When cubic TiFeCo$_{2}$ (Fm$\bar{3}$m) is calculated with EAM (force field), the atomic volume is 13 Å³/atom.
When tantalum on the niobium site in hexagonal NbMoSe$_{2}$Te$_{2}$ (P$\bar{6}$m2) (1 in every 4 substituted) is calculated with optB88-vdW (remark: doubtful: it includes the strain energy of another functional's geometry), the substitution energy is 0.1 eV.
When Cd substituting for In in Ir3In (Pm-3m) (1 in 8) is calculated with LAK, the density of electronic states g(E) within roughly 0.4 eV on either side of the Fermi level is 0.894 states/eV per atom.
When a trigonal Sc$_{2}$AlN$_{3}$(10$\bar{1}$0) slab (P$\bar{3}$m1) (13.4 Å thick film) is calculated with DFT (LDA), the E$_{vac}$ − E$_{VBM}$ is 4.3 eV.
We ran DFT-PBEsol on a 2D sheet of Ga$_{3}$Te$_{2}$Se and found that its a-axis length is 3.970 Å, its unit-cell parameter b is 22.97 Å, its average nearest-neighbour interatomic distance is 2.503 Å, its geometric thickness (center to center of the outermost atoms) is 5.506 Å and its average distance from Se to its 3 nearest neighbors is 2.498 Å.
We ran vdW-DF on bismuth on the lead site (site 1 of 2) in monoclinic Pb$_{6}$SeS$_{5}$ (C2/m) (16.7% Bi doping) and found that its calculated max. energy gap near E$_{F}$ is 0.541 eV and its calculated energy gap between occupied and unoccupied states is 0.000 eV.
We ran revPBE on a trigonal K$_{2}$PtSi$_{2}$(11$\bar{2}$0) slab (P$\bar{3}$m1) (8.6 Å thick film) and found that its E$_{vac}$ − E$_{VBM}$ is 3.5 eV.
We ran DFT-PBE on a slab cut parallel to the (001) plane of K (potassium) (approximately 8 Å thick, with Pb on the outermost K sites) and found that its vacuum work function is 4.2 eV.
We ran DFT-PBEsol on orthorhombic Ta$_{2}$Cr$_{3}$NbC$_{6}$ (Pmmm) and found that its density of electronic states g(E) within roughly 0.4 eV on either side of the Fermi level is 0.589 states/eV per atom, its spin polarisation of the electronic states near the Fermi level is 37.86 %, its maximum local spin moment is 1.958 μ_B and its mixing enthalpy with respect to Pmmm Ta$_{5}$NbC$_{6}$ and Pmmm Cr$_{5}$NbC$_{6}$ is 72.29 meV per atom.
We ran DFT-PBEsol on a slab cut parallel to the (10$\bar{1}$0) plane of CrFe$_{2}$ (≈10-Å-thick layer, film plane {211} in the underlying cubic frame) and found that its density of electronic states g(E) within roughly 0.2 eV on either side of the Fermi level is 1.076 states/eV per atom, its spin polarisation of the electronic states near the Fermi level is 5.34 % and its maximum local spin moment is 2.254 μ_B.
We ran PET-OMat-S (machine-learned potential) on cubic FeGa (Pm$\bar{3}$m) and found that its formation energy from the elements is 0.0 eV/atom.
We ran DFT-PBE on a 2D sheet of ordered HfSe$_{0.25}$S$_{1.75}$ and found that its E$_{vac}$ − E$_{VBM}$ is 6.3 eV.
We ran hybrid DFT (HSE06) on monoclinic HfGeSi$_{4}$N$_{8}$ (Pm) and found that its calculated band gap is 4.2 eV.
When lithium on the zinc site (site 5 of 5) in monoclinic ZnS (zinc sulfide) (Cm) (1 in every 15 substituted) is calculated with DFT-PBEsol, the substitution energy is 0.5 eV.
When trigonal Cd$_{6}$Se$_{2}$STe$_{3}$ (P31m) is calculated with Stillinger-Weber (force field), the atomic volume is 30 Å³/atom.
We ran HSE06@PBE on the (11-20) surface of NaSbTe2 (P3m1) (13.0 Å film) (remark: doubtful: the cells may differ in a second way, such as a distortion that only some of them made, so their differences needn't come from the stated change) and found that its calculated E$_{g}$^dir is 1.104 eV. Measurements on bulk NaSbTe2 (alloy, Fm-3m) find a band gap of 0.47 eV.